According to WC+SOC, cubic Mg4Hf4Cu3AgAu4 in P-43m has a DOS near E_F (about ±0.4 eV) of 0.465 states/eV per atom.
According to rev-vdW-DF2, P4Te3 in R-3m has a DOS near E_F (about ±0.4 eV) of 0.263 states/eV per atom.
According to mTASK, TaZrTi2O8 in P422 has a DOS near E_F (about ±0.4 eV) of 0.212 states/eV per atom, a spin polarization around the Fermi energy of 99.86 % and a maximum spin magnetic moment on a single atom of 0.478 μ_B.
According to HSE06, tetragonal TaIrGe in P4/nmm has a DOS near E_F (about ±0.4 eV) of 0.218 states/eV per atom.
According to PBEsol, orthorhombic V6Cr2Mo3In in Immm has a DOS near E_F (about ±0.4 eV) of 0.821 states/eV per atom.
At the r2SCAN level, trigonal BaPtBiO6 in P-31c (remark: doubtful: the average over energy may be far from the value at the Fermi level itself, and can even change the other way) shows a DOS near E_F (about ±0.4 eV) of 0.638 states/eV per atom.
At the LDA level, rhombohedral Y5Ti3N8 in R-3m (-1.6% uniaxial strain parallel to [1-100]) shows a DOS near E_F (about ±0.4 eV) of 0.273 states/eV per atom.
According to PBEsol, Pd4In3 in R-3 (+1.5% uniaxial strain along [1-100]) has a DOS near E_F (about ±0.4 eV) of 0.370 states/eV per atom, a strain-induced change in total energy of 0.894 meV per atom and a uniaxial stress σ (positive in tension) of 0.980 GPa.
At the LDA level, tetragonal Ca3Mo2O7 in I4/mmm shows a DOS near E_F (about ±0.4 eV) of 0.390 states/eV per atom.
According to r2SCAN, tetragonal Pd9AuSn2 in P4/mmm has a DOS near E_F (about ±0.4 eV) of 0.704 states/eV per atom, a G_H of 39.27 GPa, an aggregate Young's modulus Y (VRH) of 109.3 GPa, an elastic stiffness constant C11 of 193.5 GPa, an elastic stiffness constant C12 of 158.7 GPa and an elastic stiffness constant C13 of 153.4 GPa.
At the PBEsol level, cubic molybdenum(IV) oxide (MoO2) in Pa-3 (strained +2.4% in shear between [001] and [110]) shows a DOS near E_F (about ±0.4 eV) of 0.490 states/eV per atom, a spin polarization around the Fermi energy of 23.89 %, a maximum spin magnetic moment on a single atom of 1.694 μ_B, a strain-induced change in total energy of 2.308 meV per atom and a shear component of the stress tensor of 2.965 GPa.
According to LDA, trigonal WReS2Te2 in P-3m1 has a DOS near E_F (about ±0.4 eV) of 0.382 states/eV per atom.
According to HSE06, orthorhombic Fe14AlSn in Cmmm (+1% biaxial strain parallel to (010)) has a DOS near E_F (about ±0.4 eV) of 0.353 states/eV per atom, a spin polarization around the Fermi energy of -47.07 % and a maximum spin magnetic moment on a single atom of 2.982 μ_B.
According to HSE12s, triclinic Zr10NbW in P-1 has a DOS near E_F (about ±0.4 eV) of 1.141 states/eV per atom.
According to LAK, Ni3AuSn2 in P63/mmc has a DOS near E_F (about ±0.4 eV) of 0.510 states/eV per atom.
At the LDA level, Pt4Ni3PdAu4In4 in I4mm shows a DOS near E_F (about ±0.4 eV) of 0.417 states/eV per atom.
At the HSE06 level, monoclinic Ti2HfTaC2N2 in C2/m shows a DOS near E_F (about ±0.4 eV) of 0.265 states/eV per atom.
At the r²SCAN+SOC level, rhombohedral PbSi7C3Ge5 in R3m shows a DOS near E_F (about ±0.4 eV) of 0.087 states/eV per atom.
Measurements on unstrained ZnV2O4 (I41/amd) find an ordered moment of 0.65 μB (for V, 1.8 K, neutron powder diffraction). According to BEEF-vdW, tetragonal spinel ZnV2O4 (+2% biaxial strain parallel to (100)) has a DOS near E_F (about ±0.4 eV) of 0.609 states/eV per atom and a maximum spin magnetic moment on a single atom of 1.659 μ_B.
According to LDA, tetragonal Ca3Cu2O4Cl2 in I4/mmm (-2% biaxial strain parallel to (100)) has a DOS near E_F (about ±0.4 eV) of 0.147 states/eV per atom.
At the LDA (VWN) level, trigonal Nb2Sn2S7Se in P3m1 shows a DOS near E_F (about ±0.4 eV) of 0.519 states/eV per atom.
At the PBEsol level, orthorhombic AgCuHgGeS4 in Ama2 (in the AgCuHgGeSe4 lattice) (remark: doubtful: a control may not isolate what it is meant to, or may not be quite as described) shows a DOS near E_F (about ±0.4 eV) of 0.424 states/eV per atom.
At the PBEsol level, trigonal Ru3Al2Co7 in P3m1 shows a DOS near E_F (about ±0.4 eV) of 1.030 states/eV per atom, a spin polarization around the Fermi energy of -22.69 % and a maximum spin magnetic moment on a single atom of 1.740 μ_B.
According to HISS, Mo2WPt6Cu3 in Cmmm (-1% biaxial strain in the (001) plane) has a DOS near E_F (about ±0.4 eV) of 0.394 states/eV per atom.
At the HSE06 level, hexagonal TiFe6Ge4Si2 in P6/mmm (+3% uniaxial strain parallel to [1-100]) (remark: doubtful: the run may have ended in a false, metastable or unconverged electronic or spin state) shows a DOS near E_F (about ±0.4 eV) of 0.310 states/eV per atom and a maximum spin magnetic moment on a single atom of 2.695 μ_B.
According to r2SCAN, tetragonal Pt4Ag2InGa in P4/mmm (-1% biaxial strain parallel to (001)) has a DOS near E_F (about ±0.4 eV) of 0.272 states/eV per atom, a strain-induced change in total energy of 1.967 meV per atom and an average of the two in-plane principal stresses (tension taken as positive) of -1.805 GPa.
According to LDA, triclinic C4N5Se3 in P-1 (-1% biaxial strain parallel to (001)) (remark: doubtful: the average over energy may be far from the value at the Fermi level itself, and can even change the other way) has a DOS near E_F (about ±0.4 eV) of 0.187 states/eV per atom.
At the vdW-DF level, orthorhombic MnFeSn in Pnma shows a DOS near E_F (about ±0.4 eV) of 0.791 states/eV per atom, a spin polarization around the Fermi energy of -39.53 % and a maximum spin magnetic moment on a single atom of 3.341 μ_B.
According to vdW-DF2, Pd10Au2SeS in I4/mmm (+1% uniaxial strain along [001]) has a DOS near E_F (about ±0.4 eV) of 0.638 states/eV per atom.
At the PBEsol level, tetragonal Y6Fe4AgAu in I4/mmm shows a DOS near E_F (about ±0.4 eV) of 1.246 states/eV per atom, a spin polarization around the Fermi energy of -51.39 %, a G_H of 29.28 GPa, an aggregate Young's modulus Y (VRH) of 77.43 GPa, an elastic stiffness constant C11 of 108.2 GPa and an elastic stiffness constant C12 of 43.83 GPa.
According to r²SCAN+D3(BJ), VSn4S6Se4 in P3m1 has a DOS near E_F (about ±0.4 eV) of 0.198 states/eV per atom, a spin polarization around the Fermi energy of 68.14 % and a maximum spin magnetic moment on a single atom of 1.464 μ_B.
According to PBEsol+SOC, tetragonal CoAg6Al in P4/mmm has a DOS near E_F (about ±0.4 eV) of 0.596 states/eV per atom, a maximum spin magnetic moment on a single atom of 1.657 μ_B and a largest magnitude of the atomic orbital moment μ_L of 0.166 μ_B.